gallium aluminum nitride GaAl5N6 (P31m, trigonal); PBEsol; isotropic aggregate VS 5.587 km/s; θD from the mean sound velocity 840.8 K
PdAg2Sn4 intermetallic (R-3m, rhombohedral); LDA; volume per atom 22.2 A^3/atom
indium cadmium fluoride InCdF3 (Pm-3m, cubic), using the InZnF3 cell parameters; G0W0+BSE; refractive index at λ = 589 nm from the Bethe–Salpeter equation 1.999
indium bismuth antimonide In4BiSb3 (I4mm, tetragonal); HSE06+D3(BJ); electronic density of states near the Fermi level (within about 0.2 eV) 0.186 states/eV per atom
Zn3MgSe2Te2 (P3m1, trigonal), under 4 GPa pressure; r2SCAN0; theoretical lowest direct bandgap 2.848 eV
MgHfAg4 intermetallic (Cmmm, orthorhombic); HSE06; electronic density of states near the Fermi level (within about 0.4 eV) 0.331 states/eV per atom
strontium indium tin hydride SrInSnH (P3m1, trigonal); r2SCAN; highest Γ-point phonon frequency of the simulation cell 1141 cm⁻¹
aluminum antimonide AlSb, -3.6% biaxial strain parallel to (001); LDA; theoretical band gap 0.85 eV; vs experiment: unstrained AlSb (F-43m): band gap 1.58 eV (indirect)
Pb2Sn2STe2Se (Pm, monoclinic); r2SCAN+rVV10; volume per atom 30.4 A^3/atom
RuAl3 intermetallic (P-3m1, trigonal); r2SCAN; ρ 5.032 g/cm³; nearest-neighbor distance averaged over all atoms 2.607 Å; a-axis lattice constant 2.871 Å; c lattice constant 8.412 Å; average nearest-neighbor distance at the 12-coordinate Ru site 2.702 Å
yttrium cobalt copper carbide Y2CoCuC (P4/mmm, tetragonal); HSE06 (remark: without LO-TO splitting); top zone-centre optical mode 782 cm⁻¹
SrTi2C2 (I4/mmm), on the lattice of SrMn2C2; PBEsol (remark: doubtful: it relaxed to a cell whose proportions differ from the given one's by over 8%); electronic density of states near the Fermi level (within about 0.2 eV) 0.472 states/eV per atom
GeSi10C (P3m1, trigonal), -2% biaxial strain parallel to (0001); GFN1-xTB (tight binding); ΔE vs. the undeformed cell 10.62 meV/atom; half-trace of the in-plane stress tensor (compression negative) -4.164 GPa
β-Ga2O3 (C2/m), +1.5% biaxial strain in the (010) plane; r2SCAN (remark: without LO-TO splitting); top zone-centre optical mode 735 cm⁻¹; vs experiment: unstrained Ga2O3 (monoclinic beta, C2/m): highest zone-centre phonon 766.7 cm⁻¹ (single crystal, 300 K, Raman scattering)
BeCN2 (I-42d, tetragonal), under 3 GPa pressure; r2SCAN; theoretical band gap 4.79 eV
black P (Cmce, orthorhombic); optB88-vdW; theoretical band gap 0.00 eV; vs experiment: band gap 0.3 eV (black phosphorus, bulk)
CaCuSi2 (P63/mmc); r2SCAN; volume per atom 18.3 A^3/atom
potassium gallium bromide K4GaBr5 (I4, tetragonal), +3% biaxial strain parallel to (001); MN12-SX; theoretical lowest direct bandgap 4.258 eV
PF3 (Ama2, orthorhombic), under 0.5 GPa pressure; rVV10 (remark: without LO-TO splitting); top zone-centre optical mode 775 cm⁻¹
yttrium boride Y5B (R-3m, rhombohedral); HSEsol; theoretical band gap 0.00 eV
copper indium telluride Cu5InTe (P4/mmm, tetragonal), using the Ni5InTe cell parameters; HSE06; electronic density of states near the Fermi level (within about 0.2 eV) 0.187 states/eV per atom
TaPt2S2Se4 (P3m1); HISS+SOC; electronic density of states near the Fermi level (within about 0.2 eV) 0.205 states/eV per atom
Ga4NPAs2 (P-42m); GFN1-xTB (tight binding) (remark: without LO-TO splitting); top zone-centre optical mode 323 cm⁻¹
RuCu2Al3 intermetallic (P4/mmm, tetragonal); PBEsol; bulk modulus B0 156 GPa